Calculated properties

Crystal  Space group  System  Theory  Remark  Result  expt.
cubic Ta₃In (211)  Pm3̄n  -  DFT-r2SCAN  -  specific surface energy 2.01 J/m²  -
rhombohedral Dy₂CuAl₃  R3̄m  -  DFT-r2SCAN  -  cell volume per atom 19.0 Å3/atom  -
CeAgP4O12  P21/c  -  r²SCAN+U  the magnetic order is undecided  largest atom-resolved magnetic moment 0.95 μB; volume magnetization μ_0M 0.05 T; energy by which FM order is favored over the best competing order 0.0 meV per magnetic atom  -
orthorhombic Cu₂GeTe₂S  Imm2  -  DFT-r2SCAN  -  B_0 61 GPa  -
L21 YAg₂In  -  -  DFT-r2SCAN  -  E_f -0.41 eV/atom  -
monoclinic CaLaGa₃OS₆ (021)  P2₁  -  DFT-r2SCAN  -  specific surface energy 0.73 J/m²  -
cubic CuBC₄N₄ (221)  P4̄3m  -  DFT-r2SCAN  perhaps lowered by a distortion  specific surface energy 0.36 J/m²  -
ABW-type RbAlSiO₄  -  -  DFT-r2SCAN  -  calculated smallest direct gap 5.19 eV  -
rhombohedral Li₃Pd₃Tl₂  R3m  -  DFT-r2SCAN  -  cell volume per atom 16.4 Å3/atom  -
orthorhombic TbBiCl₆  Amm2  -  DFT-HSE06  4f levels left out  calculated smallest direct gap 4.17 eV  -
triclinic Pt₄Te₃I₄ (011)  P1̄  -  r²SCAN+rVV10  -  χ (semilocal DFT) 4.70 eV; ionisation energy I at the semilocal level 5.38 eV  -
monoclinic Sr₂CdWO₆  P2₁/c  -  DFT-r2SCAN  -  magnetic moment 0.00 Bohr magnetons per atom  -
SnIrSe  P21/c  -  r²SCAN+rVV10  -  shear modulus of elasticity 82 GPa; elastic modulus (E) 204 GPa  -
tetragonal LaAg₂Al₂ (112)  P4/nmm  slab: large  DFT-r2SCAN  -  meta-GGA (r2SCAN) adsorption energy for *O -2.402 eV  -
PdAs2  Pnnm  -  DFT-r2SCAN  -  cell volume per atom 18.8 Å3/atom  PdAs2 (Pa-3): volume = 17.87 Å³/atom (diffraction)
tetragonal CrBe₁₅Si₁₆As₃₂  I4̄  -  DFT-r2SCAN  -  cell volume per atom 19.1 Å3/atom  -